Benchmark for Na2Fe2OS2 (I4/mmm)

### Lattice constant c
| source | value | notes |
|---|---|---|
| r2SCAN | 14.03 Å | calculated |
| lab | 14.077 Å | synchrotron X-ray and neutron powder diffraction |
| lab | 14.073 Å | powder diffraction |

### Lattice constant a
| source | value | notes |
|---|---|---|
| r2SCAN | 4.005 Å | calculated |
| lab | 4.032 Å | synchrotron X-ray and neutron powder diffraction |
| lab | 4.042 Å | powder diffraction |